Calculated properties

- NdIr2 (Fd-3m): r2SCAN ΔE_f -0.7 eV atom⁻¹; vs experimental value: formation enthalpy -203 kJ/mol (give or take 0.016, by direct synthesis calorimetry)